DFT results

Within PBEsol+D3(BJ), trigonal AsGaIn₂P₂ in P3m1, #156 is found to have an average volume per atom of 23.9 Å³/atom.
Within DFT-PBE, tetragonal LaPd₂Sb₂ in P4/nmm, #129 (+2.25% [110]/[001] shear strain) (remark: doubtful: the cells may differ in a second way, such as a distortion that only some of them made, so their differences needn't come from the stated change) is found to have an average distance from each atom to its closest neighbor of 2.799 Å, a shortest bond length from Pd to its first coordination sphere of 2.617 Å and a maximum distance from Pd to its first-shell neighbors of 2.714 Å.
trigonal PdReSe₄ in P3m1, #156 (0.5 GPa) was studied in rev-vdW-DF2, where its density of states within about 0.2 eV of the Fermi energy equals 0.662 states/eV per atom, its spin polarisation near the Fermi level equals 62.37 % and its maximum local spin moment equals 0.811 Bohr magnetons.
Within rigid-ion Morse (force field), orthorhombic Al₂MgO₄ in Imma, #74 is found to have an average volume per atom of 9.1 Å³/atom. When Al2MgO4 (Fd-3m) is measured, the volume is 9.87 Å³/atom (diffraction).
Within DFT-PBEsol, α-NaFeO2-type LiInSe2 in R-3m (on the lattice of LiGdSe2) is found to have a hole eff. mass (directional harmonic avg.) of 0.612 m₀.
Within DFT-PBE, TiCoPtAl in Pmmm is found to have an average volume per atom of 14.1 Å³/atom.
cuprite Cu₂O (+3% axial strain along [111] at fixed cross-section) was studied in MACE-MPA-0+D3(BJ) (machine-learned potential), where its E_strain equals 4.623 meV per atom and its uniaxial stress (+ tensile, − compressive) equals 3.726 GPa.
Within DFT-PBE, erniggliite (As₂S₆SnTl₂) is found to have a lattice parameter along the a axis of 6.765 Å, a unit-cell parameter c of 7.501 Å, a mass per unit volume of 4.858 g/cm³ and an average distance from each atom to its closest neighbor of 2.480 Å. Measurements on it find a = 6.68, c = 7.164 Å and a density of 5.24 g/cm³ (erniggliite, X-ray density).
Within DFT (r2SCAN), Fe6GeO8 in Cc is found to have a maximum local spin moment of 3.610 Bohr magnetons.
Within DFT-PBEsol, hexagonal BaTe₃Zr in P6₃/mmc, #194 (remark: doubtful: it includes the strain energy of another functional's geometry) is found to have a formation energy of -1.16 eV/atom.
cubic ordered Ga₀.₂₅Al₀.₇₅N in P4̄3m, #215 (4 GPa) was studied in DFT-PBEsol, where its static relative permittivity equals 8.7.
LaTaO4 in Cmc21 (+3.6% biaxial strain in the (001) plane) was studied in DFT-PBEsol, where its average volume per atom equals 14.1 Å³/atom. Experimentally, unstrained LaTaO4 (Cmc21) has a volume of 13.72 Å³/atom (diffraction).